compound  space group  case  method  remark  result  observed
Co4Ni5  I4/mmm  (100) surface, 7.4 Å film  DFT-PBEsol  -  net magnetic moment μ 1.13 Bohr magnetons per atom  -
CMoNTa  P3m1  point defect B_C (site 2 of 2), 12.5% B  DFT (r2SCAN)  -  lattice parameter a 2.939 angstrom; lattice parameter c 11.51 angstrom; avg. dopant–NN distance (6 neighbors) 2.244 angstrom; change in average atomic volume 0.598 %  -
quartz-type germanium dioxide  -  point defect Na_Ge, 1 in 9  DFT-PBEsol  -  ΔE_sub 5.42 eV  -
C3NSe4Y8  R-3m  -  r²SCAN+D3(BJ)-ATM  -  near-Fermi-level density of states (DOS, window half-width ≈ 0.4 eV) 0.167 states/eV per atom  -
CN2O2Y2  P-3m1  (11-20) surface, 7.4 Å film  HSE12  doubtful: it includes the strain energy of another functional's geometry  surface energy σ 1.03 J/m^2  -
Ir2Nb  I41/amd  (001) surface, 6.0 Å film  DFT-PBEsol  -  surface energy σ 3.24 J/m^2  -
Al2Pd  Fm-3m  -  HISS  -  near-Fermi-level density of states (DOS, window half-width ≈ 0.4 eV) 0.330 states/eV per atom  -
Fe2GaO9Sr3  P-3m1  point defect Zn_Fe, 1 in 6  DFT (r2SCAN)  doubtful  electron spin polarization in an energy window around EF -7.25 %  -
Hf2IrSi2  Immm  (100) surface, 7.5 Å film  DFT (r2SCAN)  -  workfunction 4.38 eV  -
CrCu2GaO4  C2/m  point defect Zn_Cu, 1 in 8  DFT (r2SCAN)  -  cell spin magnetic moment 1 μB; largest atomic spin magnetic moment 2.571 μB  -
Au2BaP4  Fddd  (100) surface, 8.2 Å film  DFT (r2SCAN)  doubtful  workfunction 4.36 eV  -
Li2TlAsI6  R-3  -  HSE12s  -  theoretical VBM–CBM gap 2.55 eV  -
Ir7V  Fm-3m  point defect Vac_Ir^{0} (next to 10 Ir and 2 V), 32-atom cell  DFT-PBEsol  -  near-Fermi-level density of states (DOS, window half-width ≈ 0.4 eV) 0.860 states/eV per atom  -
InAl4N5  I-4  C substituting for N (next to 3 Al and 1 In), 1 in 20  DFT-PBEsol  -  theoretical max. energy gap near EF 1.990 eV; theoretical E_gap (HOMO-LUMO) 0.135 eV  Al0.8In0.2N (alloy, P63mc): band gap 4.44 eV (film, in the basal plane, 300 K, spectroscopic ellipsometry)
Bi4Hf5  I4/m  (001) surface, 5.7 Å film  DFT (r2SCAN)  -  workfunction 4.31 eV  -
Cd3Mg2S3Te2  Cm  point defect As_S (site 2 of 3), 1 in 9  DFT (r2SCAN)  -  lattice parameter a 7.418 angstrom; b 4.283 angstrom; lattice parameter c 17.99 angstrom; avg. dopant–NN distance (4 neighbors) 2.575 angstrom; change in average atomic volume 0.353 %  -